Computed values

Within r2SCAN meta-GGA, MgBeSi2P4 (I-4) is found to have an incompressibility of 88 GPa. Within r2SCAN meta-GGA, Ta2Ge (I4/mmm) is found to have an incompressibility of 198 GPa. monoclinic TaS<sub>3</sub> was studied in r²SCAN+rVV10, where its incompressibility equals 48 GPa. Within DFT-LDA, Y<sub>4</sub>PtCu<sub>3</sub> (Pmm2) is found to have an incompressibility of 89 GPa. Cs<sub>2</sub>MgBr<sub>4</sub> (I4/mmm) was studied in r²SCAN+rVV10, where its incompressibility equals 20 GPa. AgPN2 (I-42d) was studied in r2SCAN meta-GGA, where its incompressibility equals 198 GPa. Ca<sub>23</sub>PtHf<sub>4</sub>O<sub>32</sub> (Cmmm) was studied in r2SCAN meta-GGA, where its incompressibility equals 110 GPa. hexagonal WC (P-6m2) was studied in r²SCAN+rVV10, where its incompressibility equals 410 GPa. In experiments on it, the bulk modulus is 384 GPa (WC-type (Bh), given as compressive modulus). NaBaSn (Imm2) was studied in r²SCAN+rVV10, where its incompressibility equals 25 GPa. Ba<sub>16</sub>Zr<sub>3</sub>Ti<sub>12</sub>ReO<sub>48</sub> (R3m) was studied in r2SCAN meta-GGA, where its incompressibility equals 135 GPa. OsTe<sub>2</sub> (Pa-3) was studied in r2SCAN meta-GGA, where its incompressibility equals 140 GPa. Within r²SCAN+rVV10, ZrPdCu (I4mm) is found to have an incompressibility of 158 GPa. SrGeSe2 (P21/c) was studied in r2SCAN meta-GGA, where its incompressibility equals 18 GPa. Within r²SCAN+rVV10, Ba3H5I (P-6m2) is found to have an incompressibility of 33 GPa. Gd<sub>16</sub>Bi<sub>15</sub>PO<sub>48</sub> (R3) was studied in r2SCAN meta-GGA, where its incompressibility equals 65 GPa. Within r2SCAN meta-GGA, NaFe<sub>47</sub>Ge<sub>16</sub> (I4/mmm) is found to have an incompressibility of 157 GPa. Mg2Rh3Si (R-3m) was studied in r2SCAN meta-GGA, where its incompressibility equals 158 GPa. Ti<sub>3</sub>V<sub>2</sub>Ge<sub>3</sub> (P6<sub>3</sub>/mcm) was studied in r²SCAN+rVV10, where its incompressibility equals 149 GPa. Within r²SCAN+rVV10, Sc6GaTe3S2 (C2/m) is found to have an incompressibility of 79 GPa. Mg3ZnO4 (Pm-3m) was studied in r2SCAN meta-GGA, where its incompressibility equals 175 GPa. LaCrO3 (Pnma) was studied in r2SCAN meta-GGA, where its incompressibility equals 186 GPa. As measured, it has a bulk modulus of 188 GPa (high-pressure neutron powder diffraction at room temperature). Sb<sub>10</sub>Se<sub>3</sub> (R-3m) was studied in r²SCAN+D4, where its incompressibility equals 36 GPa. Within r²SCAN+rVV10, Ta<sub>7</sub>Ru<sub>6</sub>B<sub>8</sub> (P6/m) is found to have an incompressibility of 316 GPa. Nb<sub>5</sub>Se<sub>2</sub>S<sub>2</sub> (C2/m) was studied in r2SCAN meta-GGA, where its incompressibility equals 130 GPa. Within r2SCAN meta-GGA, Sc<sub>3</sub>PbC (Pm-3m) is found to have an incompressibility of 104 GPa. Within r²SCAN+rVV10, BaCuSb<sub>2</sub> (Cmcm) is found to have an incompressibility of 55 GPa. Mg<sub>2</sub>NiO<sub>3</sub> (C2/m) was studied in r2SCAN meta-GGA, where its incompressibility equals 182 GPa. Within r2SCAN meta-GGA, Ta<sub>8</sub>Sn (C2/m) is found to have an incompressibility of 193 GPa. Within r2SCAN meta-GGA, BiCo<sub>2</sub>O<sub>6</sub> (P-31m) is found to have an incompressibility of 127 GPa. β-GaO(OH) was studied in r²SCAN+rVV10, where its incompressibility equals 163 GPa. Within r2SCAN meta-GGA, BiCdO3 (R3) is found to have an incompressibility of 116 GPa. K<sub>2</sub>PbCl<sub>4</sub> (Pbam) was studied in r²SCAN+rVV10, where its incompressibility equals 21 GPa.